Computed values

* monoclinic NO2: PET-MAD-S 1.6+D3(BJ) (machine-learned potential) (remark: without LO-TO splitting) highest zone-center phonon 1794 cm⁻¹; vs observed: NO2 (Im-3): highest zone-centre phonon 1724 cm⁻¹ (Raman)
* Rb2GeF2Cl4 [#12]: BEEF-vdW formation energy -2.0 eV per atom
* NaIrTe2 [P-3m1]: SG4 formation energy -0.5 eV per atom
* γ-MoC [P-6m2], -1% biaxial strain in the (0001) plane: DFT-r2SCAN strain normal to the (0001) plane 0.394 %
* Pb4MgS5 [#166], 1 GPa: DFT (LDA) volume 23 Å³ per atom
* Mg2Zn3S3Te2 [#160]: DFT-r2SCAN lowest optical phonon at the zone centre (negative if imaginary) 30.95 cm⁻¹, mean lattice thermal conductivity at 300 K 6.050 W/(m K), lattice thermal conductivity across the c axis at 300 K 7.208 W/(m K), mean lattice thermal conductivity at 300 K with a single isotope of each element 6.274 W/(m K)
* Mg3HfZr2Ir3In3 [#44]: DFT (LDA) (remark: doubtful) electron effective mass 1.04 electron masses
* Cd4SSe2Te [#115]: PET-OMAD-S (machine-learned potential) (remark: without LO-TO splitting) highest zone-center phonon 249 cm⁻¹